First-principles data

Experiment gives Sc2MgSe4 (Fd-3m) a = 11.118 Å (spinel). We ran r2SCAN meta-GGA on Sc2MgSe4 spinel and found that its mass density is 4.095 g cm⁻³, its average nearest-neighbor distance is 2.607 Å, its unit-cell parameter a is 11.17 Å and its Mg-site bond length averaged over the 4 nearest neighbours is 2.566 Å.
We ran HSE06 hybrid DFT on Hg2SnGeP4 [#82] and found that its theoretical E_gap is 0.59 eV.
We ran r²SCAN0 on BaPdTe [F-43m] and found that its theoretical minimum vertical band gap is 2.404 eV.
When CaLaZnIn intermetallic [#44] is calculated with PET-OMat-S (machine-learned potential), the volume per atom is 28.4 Å^3/atom.
When VCrPt4 intermetallic [#47] is calculated with SevenNet-l3i5 (machine-learned potential), the volume per atom is 14.5 Å^3/atom.
We ran r2SCAN meta-GGA on Zn5S3SeTe [Imm2] and found that its me* is 0.17 m₀.
We ran r2SCAN meta-GGA on AgCo2BO4 [#121] (remark: not the ground state) and found that its me* is 0.34 m₀.
When barium strontium zirconium oxide (BaSrZr2O6) [#44] is calculated with HLE16 (remark: doubtful), the hole eff. mass (directional harmonic avg.) is 2.770 m₀.
We ran PET-OMat-S (machine-learned potential) on copper mercury titanium sulfide (Cu2HgTiS4) [#121] and found that its lowest zone-center optical phonon frequency (negative if imaginary) is 47.11 cm^-1.
When Ge6S5Se [P-3m1] is calculated with DFT (PBEsol), the formation energy per atom is -0.28 eV/atom.
We ran TASK on Hg4SSeTe2 [#111] and found that its theoretical E_gap is 0.00 eV.
When NiGeO3 [#148] is calculated with r2SCAN meta-GGA, the me* is 1.65 m₀.
As measured, Bi2Ti4O11 (C2/m) has a volume of 12.24 Å³/atom (diffraction). We ran r2SCAN meta-GGA on beta-Bi2Ti4O11 and found that its volume per atom is 12.2 Å^3/atom.
We ran r²SCAN+D3(BJ) on Hg2AsI2 [#2] (pressure: 8 GPa) and found that its lowest zone-center optical phonon frequency (negative if imaginary) is 29.65 cm^-1.
When Ca2Fe2Ge2C [C2/m] is calculated with PET-OMat-S (machine-learned potential), the volume per atom is 16.9 Å^3/atom.
We ran HISS on NbTa2Mo [F-43m] and found that its average DOS within approximately ±0.2 eV of the Fermi level is 0.900 states/eV per atom and its ⟨vF⟩ is 6.813 10⁵ m/s.